Calculated properties

Crystal & Space group & System & expt. & Theory & Remark & Result \\
\hline
monoclinic AlGaO$_{3}$ & Cm & +3% uniaxial strain parallel to [100] & AlGaO3 (alloy, R-3c): band gap = 6.45 eV (film, XPS energy-loss onset) & PBE0@PBE & - & calculated smallest direct gap 5.467 eV \\
tetragonal AlAs$_{4}$Ga$_{2}$In & P$\bar{4}$m2 & -3.6% uniaxial strain parallel to [100] & - & HSE06@PBE & - & calculated smallest direct gap 1.024 eV \\
hexagonal platinum silicide & P6$_{3}$/mmc & P = 12 GPa & PtSi (Pnma) at ambient pressure: volume = 14.95 Å³/atom (diffraction) & r²SCAN & - & volume 15 Å³/atom \\
Hf2GeSiO8 & I-4m2 & - & - & r²SCAN & doubtful: it includes the strain energy of another functional's geometry & energy of formation -3.2 eV/atom \\
CoSi & F-43m & - & CoSi (P213): formation enthalpy = -100 kJ/mol (298 K) & rSCAN & - & energy of formation 0.5 eV/atom \\
hexagonal C$_{2}$SiSn & P6$_{3}$mc & - & - & PBE & - & energy of formation 0.4 eV/atom \\
WMoSSe3 & Cm & +1.8% shear strain between [010] and [100] & - & GW (G0W0 from PBEsol) & doubtful: the k-points may have missed a band edge, or a crossing of bands & calculated smallest direct gap 1.637 eV \\
trigonal Co$_{6}$Ni$_{5}$Rh & P3m1 & +0.8% uniaxial strain parallel to [0001] & - & PBE & - & mean transverse strain -0.183 % \\
Ba2ScMn3O8 & P4/mmm & - & - & PBE+U & - & energy of formation -2.6 eV/atom \\
tetragonal Bi$_{2}$GeSe$_{2}$Te$_{2}$ & I$\bar{4}$m2 & - & - & SevenNet-l3i5 (machine-learned potential) & - & energy of formation -0.2 eV/atom \\
Mg2ScPO2 & I4/mmm & at 4 GPa & - & PBEsol & - & lattice constant a 3.812 Å; lattice constant c 10.75 Å; density 3.327 g/cm³; mean distance to the nearest neighbour 2.129 Å \\
rhombohedral PZT 50/50 & R3m & - & - & r²SCAN & doubtful: it includes the strain energy of another functional's geometry & energy of formation -2.7 eV/atom \\
rhombohedral Pb$_{3}$S$_{8}$Si & R$\bar{3}$m & +1.6% equibiaxial strain in (0001) & - & PBEsol & - & density of states within about 0.4 eV of the Fermi level 0.307 states/eV per atom \\
monoclinic AgGaSeTe & Cm & - & - & rev-vdW-DF2 & - & calculated band gap 0.0 eV \\
MnWO4 & P2/c & no spin & - & LDA (VWN)+U & doubtful: it includes the strain energy of another functional's geometry & energy relative to the ferromagnetic start 3127 meV per Mn atom \\
tetragonal Cl$_{8}$NbTa & P422 & - & - & PET-OMat-S (machine-learned potential) & - & energy of formation -1.5 eV/atom \\
rhombohedral Hf$_{3}$SSe$_{5}$ & R3 & -0.5% equibiaxial strain in (0001) & - & HSE06@PBE & - & calculated band gap 1.3 eV \\
beta-InSe & P63/mmc & - & - & LDA & - & volume 28 Å³/atom \\
Pb2ScNbO6 & P4/mmm & on the lattice of Ba2ScNbO6 & unstrained Pb2ScNbO6 (alloy, Pm-3m): band gap = 3.2 eV (optical absorption edge) & HSEsol & - & calculated band gap 2.5 eV \\
tetragonal Bi$_{2}$OTe$_{2}$ & P4/nmm & - & - & MACE-MPA-0 (machine-learned potential) & - & volume 30 Å³/atom \\
tetragonal aluminum vanadate & P$\bar{4}$2$_{1}$m & P = 8 GPa & - & PBE0 & - & calculated smallest direct gap 2.974 eV \\
orthorhombic CoFe$_{2}$Mn & Cmmm & +4.5% biaxial strain in (100), no Poisson relaxation & - & MEAM (force field) & - & energy relative to the unstrained cell 49.55 meV/atom; mean in-plane stress, positive in tension 13.48 GPa \\
L12 TiPt3 & Pm-3m & - & - & PBE & - & mean Fermi velocity 2.797 10⁵ m/s \\
monoclinic CrPtS$_{4}$ & P2/m & - & - & LDA & - & density of states within about 0.2 eV of the Fermi level 0.475 states/eV per atom; spin polarisation near the Fermi level 48.90 %; largest spin moment on one atom 2.445 μB \\
orthorhombic Cu$_{12}$SbSn$_{3}$ & Pmm2 & - & - & LAK & - & calculated band gap 0.0 eV \\
TiSi & Cmmm & +1.5% uniaxial strain along [001] & - & PBE & - & longest distance from Si to its first shell of neighbours 2.846 Å; mean transverse strain -0.642 % \\
orthorhombic GeSiTi$_{2}$ & Pmmm & -1.2% equibiaxial strain in (100) & - & PBE & - & longest distance from Si to its first shell of neighbours 2.887 Å; strain normal to the (100) plane 1.086 % \\
trigonal N$_{3}$VZr$_{2}$ & P$\bar{3}$m1 & at the lattice parameters of Zr$_{2}$NbN$_{3}$ & - & PBE & - & mean distance to the nearest neighbour 2.247 Å; mean distance from the V site to its 6 nearest neighbours 2.197 Å \\
orthorhombic O$_{5}$SbTa & Pmc2$_{1}$ & - & - & PBE & - & density 5.607 g/cm³; mean distance to the nearest neighbour 1.908 Å; lattice constant a 3.545 Å; lattice constant b 5.087 Å; lattice constant c 12.57 Å; mean distance from the Sb site to its 5 nearest neighbours 1.962 Å \\
tetragonal I$_{2}$Li$_{4}$Se$_{2}$Sr & P4/mmm & - & - & LAK & doubtful: it includes the strain energy of another functional's geometry & energy of formation -1.5 eV/atom \\
rhombohedral C$_{6}$Si$_{3}$Sn & R3m & - & - & rev-vdW-DF2 & - & energy of formation 0.9 eV/atom \\
tetragonal CdO$_{2}$Sn & P4mm & P = 1.5 GPa & - & r2SCAN+rVV10 & - & lattice constant a 3.865 Å; lattice constant c 4.288 Å; density 6.821 g/cm³; mean distance to the nearest neighbour 2.177 Å; shortest distance from Sn to its first shell of neighbours 2.158 Å; longest distance from Sn to its first shell of neighbours 2.158 Å \\